Within r2SCAN, Si₃CGe₂ (I-4m2) (ε_[110] = -1.2%, uniaxial) is found to have a computed band gap of 0.00 eV. Within HSE06, the barium zirconium tantalum oxide Ba₂ZrTaO₆ (Fm-3m) is found to have an electronic density of states near the Fermi level (within about 0.2 eV) of 0.174 states/eV per atom. L1₂-ordered AgPt₃ (ε_[110] = -1%, uniaxial) was studied in r2SCAN (remark: doubtful), where its electronic density of states near the Fermi level (within about 0.2 eV) equals 0.878 states/eV per atom. Within PBEsol, TiNbAl₆ intermetallic (C2/m) (remark: without LO-TO splitting) is found to have a highest phonon wavenumber at q = 0 (without LO–TO splitting) of 353 cm⁻¹. Within PBEsol, the silver zinc aluminum sulfide AgZn₂AlS₄ (I-42m) is found to have a directionally averaged hole effective mass (harmonic mean) of 0.532 mₑ, a Hill shear modulus of 28.06 GPa, a Hill Young's modulus EH of 75.08 GPa, a second-order elastic constant C11 of 100.4 GPa, a second-order elastic constant C12 of 65.21 GPa and a second-order elastic constant C13 of 65.99 GPa. Within LDA, hexagonal Ge2Bi2Te5 (P-3m1) (remark: without LO-TO splitting) is found to have a highest phonon wavenumber at q = 0 (without LO–TO splitting) of 161 cm⁻¹. the strontium palladium gold silicide SrPdAuSi₂ (I-4m2) (ε_[110] = -1.2%, uniaxial) was studied in PBEsol, where its cell volume per atom equals 18.6 Å3/atom. the indium aluminum nitride In₄AlN₅ (R3m) was studied in r2SCAN, where its formation energy from the elements equals -0.31 eV/atom. Within evGW0@r²SCAN, calcium metavanadate (C2/m) is found to have a computed direct gap Eg,dir of 5.811 eV. Within r2SCAN, Rb2Pb2STe2 (C2/m) is found to have an average bond length from Rb to its 2 closest atoms of 3.374 angstrom. Within HSE06, Cd2Hg2SeS2Te (Pm) (+2% uniaxial strain along [010], other dimensions held) is found to have a computed band gap of 0.35 eV. L12 Ir₃Ti (at 2 GPa) was studied in HSE12, where its computed band gap equals 0.00 eV. Within PET-OMat-S (machine-learned potential), TiNi2Si2 (I4/mmm) is found to have a cell volume per atom of 12.9 Å3/atom. the gallium tin lead selenide Ga₂SnPbSe₂ (R3m) was studied in LDA, where its electronic density of states near the Fermi level (within about 0.2 eV) equals 0.290 states/eV per atom. Within PBEsol, K2AuAs (Cmcm) is found to have a Hill shear modulus of 11.02 GPa, a Hill Young's modulus EH of 28.50 GPa, a ν (Hill average) of 0.293, a polycrystalline longitudinal elastic wave velocity vl of 2.729 km/s and a transverse wave speed cT in a polycrystalline solid of 1.476 km/s. magnesium boron nitride (P4/mmm) (at 4 GPa) was studied in PBEsol, where its cell volume per atom equals 10.3 Å3/atom. Measurements on Mg3BN3 (P63/mmc) at ambient pressure find a volume of 12.46 Å³/atom (diffraction).